Simulation summary

rhombohedral Sb, +2% (0001) biaxial strain / r2SCAN+D3(BJ) (remark: doubtful) / electronic DOS in a window of about ±0.2 eV centered on the Fermi energy 0.084 states/eV per atom
MnFePd$_{3}$Ni$_{3}$ in No. 115, [110] axis strained uniaxially by -0.5% / SevenNet-0 (machine-learned potential) / volume 13.1 Å³ per atom
ZrSi$_{5}$N$_{8}$ in No. 166 / HSE06@PBE / theoretical minimum vertical band gap 3.056 eV
ScInAl$_{2}$O$_{6}$ in No. 164, under 3 GPa / PBEsol / volume 10.5 Å³ per atom
CoW$_{3}$ in No. 225 / MACE-MPA-0 (machine-learned potential) / volume 14.8 Å³ per atom
delta-NbN / optB88-vdW / formation energy per atom -1.19 eV per atom [lab value: NbN (phase not stated): formation enthalpy = -1.2793 eV/atom (298 K)]
Al2NP in P3m1, +6.75% shear strain between [0001] and [1-100] / PBEsol (remark: without LO-TO splitting) / highest Γ-point phonon frequency 645 1/cm
MgZnNF in No. 187, -1% (0001) biaxial strain / PBEsol / length of lattice vector a 3.475 Å / cell parameter along the c axis 4.484 Å / ρ$_{calc}$ 4.345 g/cc / mean nearest-neighbor separation 2.006 Å / minimum distance from Zn to its nearest neighbors 2.006 Å / maximum distance from Zn to its first-shell neighbors 2.242 Å
Rb6FeGe2O8 in P-1 / PBE+U / volume 21.4 Å³ per atom
Tl$_{3}$AsSe$_{2}$S in No. 8, [001] axis strained uniaxially by +1.6% / GW (G₀W₀@PBE) / theoretical minimum vertical band gap 1.531 eV
ordered CuGa$_{0.5}$Al$_{0.5}$O$_{2}$ in No. 12 / SevenNet-0+D3(BJ) (machine-learned potential) / formation energy per atom -1.75 eV per atom
IrPdNi2Si4 in Pm / PBEsol / ⟨d$_{NN}$⟩ (Ir site, 10-fold coordination) 2.555 Å
Ag in No. 225, under 5 GPa / vdW-DF / volume 18.1 Å³ per atom [lab value: Ag (Fm-3m) at ambient pressure: volume = 17.06 Å³/atom (diffraction)]
ordered GaP$_{0.875}$Sb$_{0.125}$ in No. 8 / GLLB-SC / effective mass of electrons 0.17 mₑ
HfSiO4 in C2 / PBE / effective mass of electrons 0.67 mₑ
ordered KTa$_{0.5}$Nb$_{0.5}$O$_{3}$ in No. 5 / r²SCAN / volume 15.8 Å³ per atom
ZnNi3O4 in R-3m / vdW-DF / magnetic moment per atom 0.00 μB/atom
SnSb2Te4, sheet / PBE+SOC (remark: doubtful: the k-points may have missed a band edge, or a crossing of bands) / ionisation energy 4.91 eV
Ag5Zn8 in I-43m, -1.5% uniaxial strain along [111] / PBEsol / volume 15.1 Å³ per atom [lab value: unstrained Ag5Zn8 (I-43m): volume = 15.62 Å³/atom (diffraction)]
Al$_{2}$B$_{4}$N$_{3}$P$_{3}$ in No. 8 / PBE+D4 / electronic DOS in a window of about ±0.4 eV centered on the Fermi energy 0.089 states/eV per atom
TaMo$_{5}$ in No. 10 / EAM (force field) / volume 15.9 Å³ per atom
ScAlO$_{3}$ in No. 161, [0001] axis strained uniaxially by -3.6% / GW (G₀W₀@PBE) / theoretical bandgap 7.10 eV
Ge$_{2}$NbAsTe$_{5}$ in No. 156 / HSEsol / theoretical bandgap 0.00 eV
fluorite-type SrCl$_{2}$ / PBEsol (remark: doubtful: two programs disagree under PBEsol) / theoretical bandgap 5.25 eV [lab value: band gap = 7.5 eV]
ordered Ba$_{0.5}$Ca$_{0.5}$Mg$_{2}$P$_{2}$ in No. 10, +1% (100) biaxial strain / r²SCAN / maximum distance from Ba to its first-shell neighbors 3.221 Å / ε$_{⊥}$ (normal to the (100) plane) -0.538 %
HfNb$_{3}$N$_{4}$ in No. 25, +0.75% (010) biaxial strain / PBEsol / volume 10.7 Å³ per atom
LiFe6SnGe3 in R3m, -2.4% biaxial strain in the (0001) plane / MS2 / magnetic moment per atom 0.83 μB/atom
CsCl-type ScAg / MS2 / electronic DOS in a window of about ±0.2 eV centered on the Fermi energy 0.724 states/eV per atom
PtPdGeSi in No. 6 / PBEsol / electronic DOS in a window of about ±0.2 eV centered on the Fermi energy 0.281 states/eV per atom
TiWAl6 in P4/mmm, -0.8% biaxial strain in the (001) plane / PET-OMAD-S (machine-learned potential) / ΔE vs. the undeformed cell 2.023 meV atom⁻¹ / direction-averaged in-plane stress σ$_{ip}$ (positive for tension) -2.700 GPa
CaScGaC$_{2}$ in No. 115 / PBEsol / ρ$_{calc}$ 3.612 g/cc / mean nearest-neighbor separation 2.365 Å / length of lattice vector a 3.940 Å / cell parameter along the c axis 5.295 Å / ⟨d$_{NN}$⟩ (Ca site, 4-fold coordination) 2.359 Å
Sn$_{4}$C$_{3}$Ge in No. 156, +2% axial strain along [1$\bar{1}$00] at fixed cross-section / rev-vdW-DF2 / electronic DOS in a window of about ±0.2 eV centered on the Fermi energy 0.236 states/eV per atom / ΔE vs. the undeformed cell 2.963 meV atom⁻¹ / axial stress under uniaxial loading (tensile positive) 2.569 GPa